antiperovskite Mn3CuN (Pm-3m) | r2SCAN meta-GGA | magnetisation with spins free to turn 1.22 T | lead of the lowest order, collinear or not, over parallel spins 45 meV per magnetic atom
CuBSeS (Cc) | r2SCAN meta-GGA | density 4.99 g/cm³ | energy above competing phases 35 meV/atom | cohesive energy 4.20 eV/atom
RuLu2 (I4/mcm) | r2SCAN meta-GGA | shear modulus 35 GPa | Young's modulus 93 GPa
BiPd4Mg3 (R-3m), pH: 7 | a Pourbaix diagram (r2SCAN, with tabulated energies of ions and oxides) | driving force to decompose in water at pH 7 and 1.23 V 2.76 eV per atom | share of its atoms other than O and H that dissolve or leave as gas at pH 7 and 1.23 V 38 % | volume of the solids with oxygen that it turns into at pH 7 and 1.23 V, over its own 1.0
(1 0 0) Y3CSb surface (P4/mbm) | r2SCAN+rVV10 | surface energy 1.21 J/m²
(10-11) PbSb2O6-type strontium metaantimonate surface | r2SCAN meta-GGA | surface energy 0.99 J/m²
scandium oxysulfide (Sc2O2S) (P63/mmc) | an independent-particle absorption spectrum (r2SCAN, shifted to HSE06's gap) | computed height of the onset of absorption above the band gap 0.63 eV | birefringence at 589 nm 0.035 | refractive index at 589 nm 2.45
BiSbTe3 (P2/m) | HSE06 hybrid DFT | computed least direct gap 0.63 eV